AlBNP (P-6m2), [11-20] axis strained uniaxially by +1%
functional: PBE+D3(BJ)
atomic volume: 14 A^3/atom

α-quartz silicon dioxide (P3221), at a pressure of 3 GPa
functional: rigid-ion Morse (force field)
atomic volume: 12 A^3/atom
observed: SiO2 (P3221) at ambient pressure: volume = 12.56 Å³/atom (diffraction)

CaBGeN (P4/nmm)
functional: PET-OMAD-S (machine-learned potential)
atomic volume: 14 A^3/atom

Ba3In2O5F2 (I4/mmm)
functional: PBEsol
atomic volume: 16 A^3/atom

GaAl3As4 (P-3m1), -2.4% biaxial strain in the (11-20) plane
functional: GFN1-xTB (tight binding)
remark: doubtful: it relaxed to a cell whose proportions differ from the given one's by over 8%
atomic volume: 17 A^3/atom

KInZr2O6 (P4/mmm), at a pressure of 5 GPa
functional: PBEsol
atomic volume: 13 A^3/atom

Sr2HfSnO6 (C2/m)
functional: optB88-vdW
atomic volume: 14 A^3/atom

paraelectric LN (R-3c)
functional: PET-OMat-S (machine-learned potential)
atomic volume: 11 A^3/atom
observed: volume = 10.29 Å³/atom (diffraction)

La3FeAl2O9 (P4/mmm), biaxially strained by -2% in the (001) plane
functional: MACE-MPA-0 (machine-learned potential)
atomic volume: 11 A^3/atom

ordered Sc0.8Al0.2N (Immm), biaxially strained by +1.5% in the (001) plane
functional: PBEsol
atomic volume: 11 A^3/atom

wurtzite cuprous iodide (P63mc)
functional: SevenNet-l3i5+D3(BJ) (machine-learned potential)
atomic volume: 26 A^3/atom
observed: volume = 28.51 Å³/atom (diffraction)

ordered Zr0.5Ti0.5O2 (P-4m2)
functional: MACE-MPA-0+D3(BJ) (machine-learned potential)
atomic volume: 11 A^3/atom

Ti5SiN8 (F-43m)
functional: GFN1-xTB (tight binding)
atomic volume: 9 A^3/atom

CuAlCr4S8 (F-43m), biaxially strained by +0.5% in the (111) plane
functional: PBE
atomic volume: 18 A^3/atom

ordered AlP0.375As0.625 (R3m)
functional: PET-MAD-S 1.6+D3(BJ) (machine-learned potential)
atomic volume: 22 A^3/atom

CuBiH4 (Cmmm), at a pressure of 4 GPa
functional: r2SCAN+D3(BJ)-ATM
remark: doubtful: it relaxed to a cell whose proportions differ from the given one's by over 8%
atomic volume: 10 A^3/atom